trigonal C3 Mo2 Sn1 Ti2 [P3m1, trigonal] / PBEsol / PBEsol temperature derivative of pressure at constant volume and 300 K: 4.97 MPa/K
hexagonal P1 Rh1 Y1 [P63/mmc, hexagonal] / r2SCAN / volume: 18.6 Å3/atom
rhombohedral As4 Ca3 Y5 [R-3m, rhombohedral] / r2SCAN / frequency of the highest optical mode at q = 0 neglecting LO–TO splitting: 218 1/cm / minimum optical vibrational frequency: 37 1/cm / ν(Ca) for oscillation in unison with its own images: 82 1/cm
trigonal Pb2 Se2 Sn1 Te1 [P-3m1, trigonal] / HSE06 / calculated smallest direct band-gap energy Eg,dir: 0.48 eV
cubic Ba1 H3 Pd1 [Pm-3m, cubic] / PBEsol / volume: 12.1 Å3/atom
orthorhombic Al1 Ge1 Na1 Se4 [I222, orthorhombic] / r2SCAN+rVV10 / static εr: 10.4
orthorhombic Al1 P1 S4 [P222, orthorhombic] / HSE06+D3 / magnetic moment: 0.00 μB per atom
SrAl2Si2O8 [P-3] / r2SCAN / static εr: 6.3
NaAlS2 [I4/mcm] / HSE06 / calculated smallest direct band-gap energy Eg,dir: 4.53 eV
LiMg4AlP4 [C2/m], gap: HSE06, wavelength: 589, thickness: 500 / r2SCAN with independent particles and HSE06's gap / spread of the absorption onset energy E_onset between polarisations: 0.16 eV / abs. coeff. (589 nm): 0.53 per μm / maximum theoretical power conversion efficiency (PCE) of a solar absorber layer 500 nm thick: 12.3 % / high-frequency dielectric constant ε∞ in the independent-particle approximation: 8.19
matlockite-type CaHCl / HSE06 / magnetic moment: 0.00 μB per atom
CsAgTe [P63/mmc] / r2SCAN / volume: 37.8 Å3/atom
orthorhombic N1 Si1 [Pnnm, orthorhombic] / r2SCAN / calculated smallest direct band-gap energy Eg,dir: 2.70 eV
monoclinic As1 K1 P2 S6 [P21, monoclinic] / r2SCAN / high-frequency dielectric constant ε∞: 5.34
orthorhombic Cu1 K1 La2 S3 Se1 [Cmcm, orthorhombic] / r2SCAN / volume: 26.7 Å3/atom
FrLaO2 [P63/mmc] / r2SCAN / magnetic moment: 0.00 μB per atom
Ti2Al3 [Fdd2] / r2SCAN / volume: 16.0 Å3/atom
cubic Be1 Ir2 Li1 [Fm-3m, cubic] / PBE / volume: 11.4 Å3/atom
orthorhombic Cu1 F2 O2 V1 [Cmcm, orthorhombic] / r2SCAN+rVV10 / site magnetic moment (max.): 0.37 μB / μ0M: 0.00 T / E(lowest non-FM order) − E(FM): -16 meV per magnetic atom
orthorhombic Bi1 C2 Na1 O6 [Pmc21, orthorhombic] / HSE06 / calculated smallest direct band-gap energy Eg,dir: 5.53 eV / bandgap calculated with spin–orbit coupling (SOC): 4.58 eV / crystallographic density Dx: 4.81 g cm⁻³ / decomposition energy (negative if stable): 1 meV atom⁻¹
orthorhombic Cs2 P2 Pt1 [Pmma, orthorhombic] / HSE06 / calculated bandgap energy: 1.64 eV
tetragonal In1 Ir2 Sc1 [P4/mmm, tetragonal] / PBEsol / calculated bandgap energy: 0.00 eV
yuanjiangite (AuSn) / r2SCAN / E_form: -0.13 eV/atom; vs measured: formation enthalpy -30.5 kJ/mol (at 273 K, by metal solution calorimetry)
spinel MgIn2Se4 / HSE06 / calculated smallest direct band-gap energy Eg,dir: 1.83 eV